Computed values

Formula, Space group, System, Functional, Remark, Calculated energy band gap [eV], experiment
tetragonal WO3, P4/ncc, -, HSE06@PBE, -, 2.62, WO3 (P21/c): band gap 2.6 eV (n-type)
(11-20)-oriented Be3CdS3Se surface, R3m, 5.4 Å thin film, DFT (PBEsol), -, 1.71, -
GaAlAsSb, P3m1, -, HSE06@PBE, -, 0.87, -
In4AlAs2Sb3, R3m, -, DFT (PBEsol), -, 0.00, -
Ta2Co, I4/mcm, -, revPBE, -, 0.00, "band gap 0 eV (C16, a metal, no gap)"
(010)-oriented ordered Sn0.5Ge0.5O2 surface, P21/c, 9.4 Å thin film, PBE+D3(BJ), -, 1.50, -
NaLiTaNbS6, R3, -, HSE06@PBE, -, 1.86, -
(11-20)-oriented BeZn2S3 surface, P3m1, 7.3 Å thin film, LAK, -, 3.80, -
FeCoB, Fmmm, "(110) surface, 7.1 Å film", PW91, -, 0.00, -
Al3GaP2Br2, -, freestanding sheet, PBEsol+SOC, -, 0.00, -
MgI2O6, P3, -, HSEsol, -, 4.12, -
(010)-oriented PtPdSe4 surface, P21/c, 11.6 Å thin film, DFT (PBEsol), -, 0.00, -
WTeSe, P63mc, -, GW (G0W0@LDA), doubtful, 1.02, -
(001)-oriented ordered Hf0.5Zr0.5O2 surface, P21/m, 14.3 Å thin film, HSE06@PBE, "doubtful: the cells may differ in a second way, such as a distortion that only some of them made, so their differences needn't come from the stated change", 5.50, -
Ag2PdO2, Immm, -, HSE03, -, 0.90, -
(11-20)-oriented CuGaSTe surface, R3m, 4.0 Å thin film, hybrid DFT (HSE06), -, 2.59, -
Mg6As2PBr3, R32, -, DFT (PBEsol), -, 0.60, -
scheelite-type BaWO4, I41/a, "(001) surface, 9.7 Å film", HSE06@PBE, -, 6.26, -
(110)-oriented chalcopyrite copper gallium sulfide surface, I-42d, 7.5 Å thin film, DFT (PBEsol), -, 1.38, "bulk CuGaS2 (chalcopyrite, I-42d): band gap 2.4 eV (direct)"
cupric oxide (CuO), P42/mmc, "(101) surface, 10.3 Å thin film", PBEsol+D3(BJ), -, 0.00, -
ordered Mg0.25Zn0.75O, Cm, -, HSE06@PBE, -, 3.07, "Mg0.25Zn0.75O (alloy, P63mc): band gap 3.83 eV (film, optical absorption)"
ZrSnS4, P2/m, "freestanding sheet, 3L", B3LYP, -, 1.37, -
Y2Ni2BiSb, R3m, "(11-20) surface, 9.1 Å film", BLYP, -, 0.16, -
PbSnTe2, P4/mmm, -, HSE06@PBE, -, 0.37, -